Calculated properties

FeSi-type OsSi (P213), (001) surface, 4.7 Å film; r2SCAN meta-GGA; WF 5.10 eV
CNb2 (#164); DFT-LDA (remark: doubtful: it includes the strain energy of another functional's geometry); ΔEf -0.52 eV per atom [experimental value: CNb2 (Co2N type): formation enthalpy = -44.5 kcal/mol (298 K)]
OZn (#216); DFT-LDA; volume per atom 11.5 Å³ per atom [experimental value: OZn (P63mc): volume = 11.90 Å³/atom (293 K, diffraction)]
Hf5ZrN6 (P-6m2), neutral N vacancy (site 2 of 3), 48-atom cell, from the pure elements; PET-OMat-S (machine-learned potential); defect formation energy 3.48 eV
HTi (#225), neutral Ti vacancy, 54-atom cell, H-rich; rev-vdW-DF2 (remark: doubtful: it includes the strain energy of another functional's geometry); defect formation energy 0.87 eV
BrNNb (#156); PBE+D3(BJ); theoretical band-gap energy 0.00 eV
Cu6Zn (#12); PET-OMat-S (machine-learned potential) (remark: without LO-TO splitting); highest phonon wavenumber at q = 0 (without LO–TO splitting) 223 1/cm
OSn (#31), 2D form, 2 layers; PBE+D3(BJ); mean nearest-neighbour distance 2.141 Å; separation of the outermost nuclei along the surface normal 8.374 Å; average interlayer spacing 5.708 Å
wurtzite GaP (#186); PET-OMat-S (machine-learned potential); volume per atom 20.9 Å³ per atom [experimental value: GaP (F-43m): volume = 20.24 Å³/atom (diffraction)]
Ge2SbScTe5 (#156), Ga replacing Ge (site 2 of 2), 1 in 8; DFT-LDA (remark: doubtful: it includes the strain energy of another functional's geometry); substitution energy -0.15 eV
Al2CNTi4 (#164); DFT (PBEsol); lattice constant a 3.005 Å; lattice constant c 13.56 Å
BaCuCoAs2 (I-4m2); PET-OMat-S (machine-learned potential) (remark: without LO-TO splitting); highest phonon wavenumber at q = 0 (without LO–TO splitting) 227 1/cm
GeO4Sn (#65), neutral Ge vacancy, 24-atom cell; HSE06 hybrid DFT (remark: doubtful); theoretical widest gap in the density of states around EF 1.165 eV; total spin magnetic moment of the cell 4 μ_B
KF (Fm-3m), (110) surface, 16.9 Å film; PBE+D3(BJ); IP 5.61 eV [experimental value: KF (Fm-3m): ionisation energy = 10.44 eV (photoelectric threshold)]
2H-CSi(10-10) (#186), 10.7 Å film, hydrogen-capped; HSEsol; theoretical band-gap energy 3.65 eV [experimental value: bulk CSi (2H, P63mc): band gap = 3.2 eV]
MnBiFeRuO6 (R3); DFT (PBEsol) (remark: not the ground state); magnetic moment 0.80 Bohr magnetons per atom
ClCuGaP(11-20) (#160), 5.8 Å film; RPBE (remark: doubtful: it includes the strain energy of another functional's geometry); surface formation energy 0.31 J m⁻²
Al5Ta3 (#123), Ge replacing Al (next to 6 Al and 6 Ta), 1 in 20; PET-OMAD-S (machine-learned potential); substitution energy 0.47 eV
Zr3TiO8 (I-42m); DFT (PBEsol); crystallographic density Dx 5.694 g cm⁻³; mean nearest-neighbour distance 1.980 Å; lattice constant a 5.025 Å; lattice constant c 10.38 Å; average bond length from Zr to its 4 closest atoms 2.098 Å; average bond length from Ti to its 4 closest atoms 1.854 Å
Ti(110) (#225), 4.3 Å film; r2SCAN meta-GGA; WF 3.34 eV [experimental value: Ti (P63/mmc): work function = 4.33 eV (clean surface in vacuum)]
rock salt AlN(001), 8.1 Å film; DFT (PBE); IP 4.85 eV [experimental value: AlN (P63mc): ionisation energy = 9.5 eV (air-exposed epitaxial film, unchanged after sputter and anneal, synchrotron ARUPS)]
AlBaSi (#187); r2SCAN meta-GGA; volume per atom 27.8 Å³ per atom
C54 TiSi2 (Fddd), (100) surface, 3.6 Å film; DFT (PBE); WF 3.92 eV [experimental value: TiSi2 (Fddd): work function = 4 eV]
tetragonal GeO2; PBEsol+D3; theoretical widest gap in the density of states around EF 1.543 eV; theoretical HOMO-LUMO gap 1.543 eV [experimental value: band gap = 4.6 eV (rutile, single crystal, spectroscopic ellipsometry)]
GeNi2Si(100) (#4), 18.2 Å film; DFT-LDA; WF 4.82 eV
Cd3MgS2Te2(11-20) (#160), 8.7 Å film; DFT (PBE) (remark: doubtful: it includes the strain energy of another functional's geometry); surface formation energy 0.24 J m⁻²
Sn2Ge2TeSe3 (Cm); MACE-MPA-0 (machine-learned potential); Debye temperature ΘD from the average sound velocity 167.0 K
monoclinic AlNbO4(100), 17.4 Å film; DFT (PBE); conduction band minimum below the vacuum level 4.65 eV
In2GaP3 (P3m1), Ge substituting for In (site 2 of 2), 1 in 8; PBE+D3; substitution energy 0.88 eV
C4Hf2MoZr(010) (#12), 8.1 Å film; PET-OMat-S (machine-learned potential); surface formation energy 2.79 J m⁻²
MgO3Si (#155); rigid-ion Morse (force field); G_VRH 75.17 GPa; Young's modulus (Voigt–Reuss–Hill average) 201.9 GPa; C11 339.8 GPa; C12 177.6 GPa; C13 110.5 GPa; C33 457.0 GPa [experimental value: MgO3Si (orthorhombic perovskite, Pnma): shear modulus = 184 GPa; MgO3Si (phase not stated): Young's modulus = 90 GPa (ceramic)]
Hf3InN4 (Pm-3m), neutral Hf vacancy, 64-atom cell; r2SCAN meta-GGA (remark: doubtful); DOS within ~0.4 eV of EF 0.263 states/eV per atom